- TaNbAsP (space group Imm2, #44), (010) slab, film 6.8 angstroms in thickness: PET-OMat-S (machine-learned potential) surface energy σ 2.32 J/m2
- calcium difluoride (space group Pnma, #62), neutral vacant calcium site (VCa), calculated in a cell of 24 atoms: PW91 calculated maximum gap around the Fermi energy 7.970 eV, calculated energy gap between occupied and unoccupied states 0.000 eV; vs lab value: undoped CaF2 (Fm-3m): band gap 12.0 eV
- CuSnO2 (space group P4mm, #99), free-standing 2D crystal, thickness 1 layer: LDA E_form -0.87 eV per atom
- 2H delafossite copper indium oxide: r2SCAN+rVV10 E_form -1.36 eV per atom
- InAl5N6 (space group P3m1, #156), substitutional germanium on the aluminum site (GeAl) (site 1 of 5), 6.67% Ge substitution: PBEsol (remark: doubtful) cell spin magnetic moment 0.122 μB, maximum site-projected spin moment 0.008 μB
- CdGeS2 (space group Pm): HSE06 calculated energy band gap 0.00 eV
- Cd2Hg2SeTe3 (space group P3m1), (11-20) surface, 6.8 Å film: AM05 ionization potential 5.37 eV
- Au2Ag3Pd3In2 (space group Pm, #6): SevenNet-l3i5 (machine-learned potential) polycrystalline shear modulus in the Voigt-Reuss-Hill approximation 23.99 GPa, Hill-averaged Young's modulus 66.72 GPa, highest Γ-point phonon frequency of the simulation cell 182.6 1/cm, VRH Poisson's ratio 0.391, polycrystalline longitudinal elastic wave velocity vl 3.389 km s⁻¹, transverse sound velocity vt of the polycrystalline aggregate 1.436 km s⁻¹
- ordered Zr0.5Ti0.5S (space group P4mm, #99), (110) slab, film 7.4 angstroms in thickness: PBEsol work function 3.24 eV
- wurtzite cadmium(II) telluride (space group P63mc, #186), (11-20) slab, film 9.3 angstroms in thickness: PBE ionization potential 5.43 eV; vs lab value: CdTe (phase not stated): ionisation energy 5.78 eV (photothreshold)
- NbSiC2 (space group P63mc, #186), substitutional tantalum on the niobium site (TaNb), sublattice concentration 1/8: LDA unit-cell parameter a 3.163 Å, lattice constant c 10.96 Å, mean distance between the dopant and its 4 nearest neighbours 2.050 Å, lattice volume change on a per-atom basis 0.051 %
- PdFe (space group R-3m, #166): SevenNet-0 (machine-learned potential) mean atomic volume 13.8 Å³/atom
- monoclinic HfO2 (space group P21/c), (010) surface, 10.3 Å film: PBE calculated energy band gap 1.76 eV; vs lab value: bulk HfO2 (monoclinic, P21/c): band gap 6.0 eV (approximate)
- Co4CuSi7 (space group P-43m, #215): MACE-MPA-0 (machine-learned potential) mean atomic volume 13.0 Å³/atom
- Bi2Sb2TeS5 (space group Cm): PET-OMAD-S (machine-learned potential) (remark: doubtful: it includes the strain energy of another functional's geometry) E_form -0.30 eV per atom
- Al3PAs2 (space group P3m1, #156): PBE E_form -0.53 eV per atom